Simulation summary

| Crystal | Space group | System | Functional | Result | observed |
|---|---|---|---|---|---|
| Li2BaTe2 | I4/mmm | - | PBE | D_calc 4.69 g/cm^3; formation energy ΔEcp relative to the most competing phases 36 meV per atom; atomisation energy per atom 3.31 eV per atom | - |
| AuPtRbSe2 | Cmcm | - | r2SCAN+rVV10 | B0 34 GPa | - |
| Tl3Fe3O11As2 | C2 | - | r²SCAN | D_calc 5.85 g/cm^3; formation energy ΔEcp relative to the most competing phases 53 meV per atom; atomisation energy per atom 4.37 eV per atom | - |
| tavorite-type lithium vanadium fluorophosphate | - | - | r²SCAN | cell volume per atom 10.9 Å^3/atom | - |
| CoTi3B2 | Pmm2 | - | r²SCAN | cell volume per atom 11.6 Å^3/atom | - |
| rubidium fluoride (RbF) | R3m | - | r2SCAN+rVV10 | D_calc 3.99 g/cm^3; formation energy ΔEcp relative to the most competing phases 18 meV per atom; atomisation energy per atom 3.76 eV per atom | RbF (Fm-3m): cohesive energy = 3.55 eV per atom; RbF (NaCl structure, Fm-3m): density = 3.844 g/cm³ (298 K, X-ray density, X-ray diffraction) |
| ScMgIn | P3m1 | no spin | r²SCAN | E_f -0.34 eV per atom | - |
| antiperovskite AgMn3N | - | - | r²SCAN | formation energy ΔEcp relative to the most competing phases -15 meV per atom; density of states at the Fermi level 0.25 per eV per atom | - |
| AlTl2F5 | P4/mmm | - | HSE06 | theoretical band gap Eg 4.91 eV | - |
| VAcO4 | I41/a | - | r²SCAN | magnetic moment 0.00 μB per atom | - |
| Cr2Ca2O5 | Ima2 | - | r2SCAN+U | D_calc 3.98 g/cm^3; formation energy ΔEcp relative to the most competing phases 149 meV per atom | - |
| ordered In0.5Al0.5Se | I4/mcm | - | r2SCAN+rVV10 | D_calc 4.96 g/cm^3; atomisation energy per atom 3.78 eV per atom; density of states at the Fermi level 0.053 per eV per atom | - |
| KCrSnS4 | Pm | - | r²SCAN | cell volume per atom 24.6 Å^3/atom | - |
| OsRe | Pmma | ISPIN = 1 | r²SCAN | D_calc 21.82 g/cm^3; atomisation energy per atom 7.93 eV per atom; density of states at the Fermi level 0.65 per eV per atom | - |
| B1 scandium antimonide | - | - | r2SCAN+rVV10 | cell volume per atom 25.2 Å^3/atom | volume = 25.14 Å³/atom (diffraction) |
| AcCuSn | I41md | - | r²SCAN | B0 66 GPa | - |
| Mn3K2S4 | P2/c | - | r²SCAN | cell volume per atom 23.5 Å^3/atom | - |
| SrPd2As2 | I4/mmm | - | PBE | D_calc 7.34 g/cm^3; formation energy ΔEcp relative to the most competing phases -13 meV per atom; atomisation energy per atom 3.76 eV per atom; density of states at the Fermi level 0.40 per eV per atom | - |
| Li3Ni2Ga3 | Pn-3m | - | r²SCAN | E_f -0.35 eV per atom | - |
| La2GeTe | R-3m | - | PBE | E_f -1.27 eV per atom | - |
| FeMn2O6 | P3 | - | r2SCAN+U | magnetic moment 0.00 μB per atom | - |
| CuSr3O2F4 | P4/mmm | - | r²SCAN | E_f -3.30 eV per atom | - |
| sodium manganese dioxide (NaMnO2) | Pmmn | - | r²SCAN | theoretical min. direct gap 1.89 eV | - |
| Y4Ag4O9 | R3m | - | r²SCAN | E_f -2.30 eV per atom | - |
| Mn3Ru3AlAs2 | P-62m | - | r²SCAN | magnetic moment 1.40 μB per atom | - |
| LiCsO | I4/mmm | - | r²SCAN | D_calc 3.56 g/cm^3; atomisation energy per atom 3.14 eV per atom | - |
| double perovskite ReBa2NaO6 | - | - | DD-r2SCANH with spin-orbit coupling | theoretical band gap Eg 4.19 eV | - |
| ZrGeTe4 | Cmc21 | - | r2SCAN+rVV10 | theoretical band gap Eg 0.46 eV | optical gap = 0.5 eV (roughly, an indirect gap, at room temperature, from a Tauc plot, on bulk flakes) |
| Y2CaTe4 | P-3m1 | ISPIN = 1 | r2SCAN+rVV10 | E_f -1.70 eV per atom | - |
| MgPb2F6 | P-3m1 | - | r2SCAN+rVV10 | magnetic moment 0.00 μB per atom | - |
| CrLiGe2O6 | C2/c | - | r2SCAN+U | E_f -2.10 eV per atom | - |
| CdI2-type MgI2 | P-3m1 | - | r2SCAN+rVV10 | theoretical ΔE (lowest direct gap − fundamental gap, free-standing 1L) 0.47 eV; IP of the freestanding monolayer 6.74 eV; vacuum level difference across the freestanding monolayer 0.00 eV; theoretical bulk-to-monolayer band-gap widening 0.19 eV; 2D magnetization M2D of a freestanding layer 0 μB per nm² | - |